Computed values

[B3LYP] Zn2GeS4 (space group I-42m): mean atomic volume = 22.8 Å^3/atom
[r²SCAN] SrBON (space group R-3c): mean atomic volume = 12.8 Å^3/atom [experiment: SrBON (P21/c): volume = 12.76 Å³/atom (diffraction)]
[HSE] CaAl2O4 (space group P21/c): mean atomic volume = 12.6 Å^3/atom [experiment: volume = 12.73 Å³/atom (diffraction)]
[r2SCAN+rVV10] CdCu2SiTe2S2 (space group Fmm2): mean atomic volume = 23.0 Å^3/atom